V$_{3}$SiC (#63), Hg as a dilute alloying solute by r2SCAN -> enthalpy of solution of Hg 1.56 eV, enthalpy of solution of Hg at saturation 1.56 eV, ΔV per Hg atom 8.7 Å3
ScNiP (#62), native Ni interstitial (Ni$_{i}$) by r2SCAN (remark: with the framework broken) -> Ni–host binding energy for a single guest atom -2.64 eV
Ba$_{24}$Bi$_{15}$NbO$_{64}$ (#160) by HSE06 -> theoretical E$_{gap}$ 3.02 eV
(10$\bar{1}$0)-oriented wurtzite CdSe surface (#186) by DD-RSH-CAM, as a correction to r²SCAN -> electron affinity (EA) from the DD-RSH-CAM hybrid functional 4.56 eV, ionisation energy of the most stable surface (DD-RSH-CAM) 6.62 eV [expt.: CdSe (P63mc): ionisation energy 6.65 eV; CdSe (wurtzite, P63mc): electron affinity 4.95 eV (300 K)]
Au3Pb2 (Fdd2), (110) surface by r²SCAN+rVV10 -> work function Φ 4.01 eV
(010)-oriented Ti$_{2}$ZnN surface (#63) by the study of adsorption in the RPA (on RPBE's orbitals and structures) -> RPA energy of atop CO relative to its most stable non-atop site 0.17 eV
Zr8C3N2 (C2/m), interstitial Cu by r2SCAN -> Cu–host binding energy for a single guest atom -1.63 eV, lattice volume expansion due to a single copper interstitial 13.0 Å3, Cu-induced change in net cell magnetic moment (one atom added) 0.00 μ_B
InOBr (Pmmn) by r²SCAN+rVV10 -> E$_{form}$ -1.51 eV/atom
Li$_{2}$SnSe$_{3}$ (#9) by r²SCAN+rVV10 -> shear modulus μ 12 GPa, Young modulus 33 GPa
La3YSc4O12 (Pm) by HSE06 -> atomic volume 13.0 Å^3/atom
RbW$_{31}$ (#225), NM calculation by r2SCAN -> atomic volume 16.1 Å^3/atom
Ba$_{2}$CaSeO$_{6}$ (#225) by r2SCAN -> shear modulus μ 75 GPa, Young modulus 187 GPa
KCu2Se2 (I4/mmm) by r2SCAN -> atomic volume 21.4 Å^3/atom [expt.: KCu2Se2 (Fmmm): volume 21.91 Å³/atom (diffraction)]
Co$_{12}$Ga$_{3}$Ge (#166) by r2SCAN -> atomic volume 11.4 Å^3/atom
Ag$_{2}$Ga$_{2}$Se$_{3}$S (#5) by r²SCANh -> theoretical E$_{gap}$ 1.68 eV
LaGd$_{3}$Mo$_{6}$O$_{24}$ (#1) by r2SCAN -> E$_{form}$ -2.71 eV/atom